Calculations on Sr(NO$_{3}$)$_{2}$ in Pa-3 with r²SCAN+D3 yield a high-frequency dielectric constant of 2.50. Experimentally, Sr(NO3)2 (Pa-3) has an electronic permittivity of 2.46.
Calculations on CaF2 in Fm-3m with r²SCAN+D3 yield a high-frequency dielectric constant of 2.20. Experimentally, CaF2 (Fm-3m) has an electronic permittivity of 2.06 (fluorite, above 10^12 Hz).
With r2SCAN, we obtain for the cesium cadmium tin selenide Cs$_{2}$CdSn$_{3}$Se$_{8}$ in P2$_{1}$2$_{1}$2$_{1}$ a mean atomic volume of 35.4 A^3/atom. When it is measured, the volume is 33.44 Å³/atom (293 K, diffraction).
With LDA, we obtain for (NH$_{4}$)$_{6}$Sb$_{4}$(SO$_{4}$)$_{3}$F$_{12}$ in P3 a high-frequency dielectric constant of 2.79.
Calculations on Na$_{6}$Si$_{3}$OS$_{8}$ in P2$_{1}$/c with B3LYP yield a calculated energy gap of 4.71 eV. Measurements on Na6Si3OS8 (monoclinic) find a band gap of 3.57 eV.
Calculations on CoPS$_{3}$ in C2/m with HSEsol yield a calculated minimum vertical gap between the valence and conduction bands of 2.68 eV.
Calculations on α-GeS (using the r2SCAN-rVV10 relaxed structure) with r²SCAN0 yield a calculated energy gap of 2.49 eV. In experiments on it, the band gap is 1.65 eV (orthorhombic, direct).
Calculations on the potassium lead chloride KPb$_{2}$Cl$_{5}$ in P2$_{1}$/c with vdW-DF2 yield a compression modulus of 23 GPa.
With QSGW, we obtain for K2S in Fm-3m (on the r2SCAN+rVV10 structure) a calculated minimum vertical gap between the valence and conduction bands of 5.60 eV.
With r2SCAN, we obtain for antifluorite Mg$_{2}$Sn in Fm-3m a static k value of 21.6. Experimentally, it has a static permittivity of 23.75.
Calculations on the cobalt boride Co$_{2}$B in I4/mcm with HSE06 yield a mean atomic volume of 9.1 A^3/atom. Measurements on it find a volume of 8.85 Å³/atom (diffraction).
Calculations on cubic perovskite CaTiO$_{3}$ with PBE0 yield a calculated energy gap of 4.17 eV. As measured, CaTiO3 (Pnma) has a band gap of 3.5 eV (approximate value).
Calculations on KAg$_{2}$SbS$_{3}$ in P-1 (r²SCAN-relaxed geometry) with r²SCANh yield a calculated energy gap of 2.58 eV.
With revPBE+D3, we obtain for hexagonal CuS a mean atomic volume of 16.2 A^3/atom. In the lab, CuS (P63/mmc) shows a volume of 17.04 Å³/atom (diffraction).
Calculations on NaCl-type NaI with PBE0 yield a formation energy of -1.43 eV atom⁻¹. As measured, NaI (Fm-3m) has a formation enthalpy of -288 kJ/mol, or -1.49 eV/atom (298 K).
Calculations on alpha-SnSe (using the r2SCAN-rVV10 relaxed structure) with r²SCANh yield a calculated minimum vertical gap between the valence and conduction bands of 1.52 eV. In the lab, SnSe (Pnma) shows a smallest direct gap of 1.05 eV (orthorhombic layered Pmcn, 300 K, polarised white-light reflection/transmission).
With SCAN, we obtain for the molybdenum nitride Mo$_{2}$N in I4$_{1}$/amd a formation energy of -0.30 eV atom⁻¹. Measurements on it find a formation enthalpy of -69.61 kJ/mol (powder, 298 K, combustion calorimetry).
With LDA, we obtain for ScCo2 in Fd-3m a unit-cell parameter a of 6.666 angstrom. Measurements on it find a = 6.921 Å (C15 Cu2Mg type).
With rVV10, we obtain for CsCl-type TmCd in Pm-3m a compression modulus of 62 GPa.
With HSE06, we obtain for YCd$_{4}$O(BO$_{3}$)$_{3}$ in Cm a formation energy of -2.12 eV atom⁻¹.
Calculations on the terbium boride TbB$_{4}$ in P4/mbm with B3LYP yield a mean atomic volume of 10.3 A^3/atom. As measured, it has a volume of 10.22 Å³/atom (diffraction).
With r²SCANh, we obtain for tetragonal CdP$_{2}$ a calculated energy gap of 2.15 eV. Experiment gives CdP2 (P43212) a band gap of 2.02 eV (single crystal, 293 K).
Calculations on the cesium silver fluoride Cs$_{2}$AgF$_{4}$ in Cmce (r²SCAN-relaxed geometry) with PBE0 yield a calculated energy gap of 3.20 eV. Measurements on Cs2AgF4 (phase not stated) find an optical gap of 2.2 eV (optical absorption).
With revPBE+D3, we obtain for scheelite LiGdF$_{4}$ a high-frequency dielectric constant of 2.41.